| compound | symmetry | case | theory | remark | result | measured |
|---|---|---|---|---|---|---|
| VIr3 | Pm-3m | Hf on the vanadium site, 1 in 8 | r2SCAN | doubtful | substitution energy -1.20 eV | - |
| V2SnO6(11-20) surface | P-31m | 4.9 Å film | PBEsol | - | ionization potential 6.74 eV | - |
| rhombohedral LaAlO3 | R-3c | Ru on the Al site, 25% Ru | HSE06 | doubtful | calculated widest gap near the Fermi level 1.845 eV | undoped LaAlO3 (R-3c): band gap 5.6 eV (single crystal, optical measurement) |
| wolframite-type InVO4 | - | Mn on the In site, 1 in 4 | LDA | doubtful: it includes the strain energy of another functional's geometry | substitution energy 0.14 eV | - |
| MnCo4Ni4(100) surface | I4/mmm | 7.4 Å film | r2SCAN | - | work function 4.37 eV | - |
| ScInSe2 | R-3m | (11-20) surface, 7.7 Å film | TASK | - | electron affinity 2.93 eV | - |
| BaPd2Al9 | P6/mmm | neutral missing Al atom (2-fold site), 24-atom cell | vdW-DF3-opt1 | - | density of states within about 0.4 eV of the Fermi level 0.266 states/eV per atom | - |
| Cs2NbBr2I4 | I4/mmm | - | r2SCAN+SOC | - | density of states within about 0.4 eV of the Fermi level 0.740 states/eV per atom | - |
| PdAu4SnAs2 | Immm | - | r2SCAN | - | density of states within about 0.4 eV of the Fermi level 0.417 states/eV per atom | - |
| MgPbSnS3 | P3m1 | - | PET-OMat-S (machine-learned potential) | - | shear modulus (Hill average) 28.65 GPa; Young's modulus (Hill average) 73.77 GPa; elastic constant C11 85.91 GPa; elastic constant C12 36.41 GPa; elastic constant C13 45.06 GPa; elastic constant C33 99.24 GPa | - |
| Ca2CdO3 | - | (001) film, about 10 Å thick ({110} on the underlying cubic axes) | PBEsol | - | lattice constant a 3.363 Å; lattice constant b 4.745 Å; mean distance to the nearest neighbour 2.274 Å; height between the outermost atoms 8.205 Å | - |
| YScN2 | I41/amd | - | SevenNet-0 (machine-learned potential) | - | formation energy -1.80 eV per atom | - |